First-principles data

formula  symmetry  case  expt.  method  remark  top optical phonon [cm⁻¹]
SiH  P-3m1  -1% biaxial strain in the (0001) plane  -  LDA  without LO-TO splitting  2118
Pd2Au  Immm  +6.75% shear strain between [100] and [010]  -  PBE  without LO-TO splitting  181
marcasite-type RuTe2  Pnnm  +3.6% uniaxial strain along [100], other dimensions held  unstrained RuTe2 (Pa-3): highest zone-centre phonon = 247 cm⁻¹ (single crystal, 80 K, far-infrared reflectance peak)  PBE  without LO-TO splitting  218
SnSSe  -  two-dimensional crystal  -  MACE-MPA-0 (machine-learned potential)  without LO-TO splitting  329
SnSb (tin antimonide)  P6/mmm  at 6 GPa  -  PBEsol  without LO-TO splitting  167
t-zirconium(IV) oxide  -  +3.6% biaxial strain in the (001) plane, other dimensions held  unstrained ZrO2 (tetragonal, P42/nmc): highest zone-centre phonon = 648 cm⁻¹ (powder, Raman spectroscopy)  optB88-vdW  without LO-TO splitting  592
GeSi5  I-4m2  -  -  GFN1-xTB (tight binding)  without LO-TO splitting  440
FeSe (iron monoselenide)  -  two-dimensional crystal, +1% uniaxial strain along a shortest lattice vector  -  PBE  doubtful; without LO-TO splitting  328
elpasolite caesium lithium yttrium chloride  Fm-3m  -  -  AM05  without LO-TO splitting  272
LaNi2Ge2  I4/mmm  +1% uniaxial strain along [001]  -  r²SCAN  without LO-TO splitting  235
WTiSi2  Pm  -  -  PET-MAD-S 1.6 (machine-learned potential)  doubtful: it relaxed to a cell whose proportions differ from the given one's by over 8%; without LO-TO splitting  448
TiMoCr2C2  P4mm  -  -  SevenNet-0 (machine-learned potential)  without LO-TO splitting  760